Computed values

[r2SCAN+rVV10] Cs3Bi7 (P212121): average volume per atom = 45 Å3/atom
[DFT-r2SCAN] ReP₃ (Pnma, No. 62): average volume per atom = 16 Å3/atom
[DFT-HSE06] Cu₂GeSe₃ (copper germanium selenide) (Pnma, No. 62): average volume per atom = 23 Å3/atom; vs experiment: Cu2GeSe3 (Cc): volume 21.48 Å³/atom (293 K, diffraction)
[DFT-r2SCAN] hexagonal yttrium oxysulfide: average volume per atom = 16 Å3/atom
[r2SCAN+rVV10] GeAsTe₃ (P2₁/m, No. 11): average volume per atom = 29 Å3/atom
[DFT-r2SCAN] BaPTe₃ (P2₁/c, No. 14): average volume per atom = 36 Å3/atom
[DFT-r2SCAN] ZrSc₂N₃ (P3̄m1, No. 164): average volume per atom = 12 Å3/atom
[r2SCANh] CdGa4ON4 (R3m): average volume per atom = 12 Å3/atom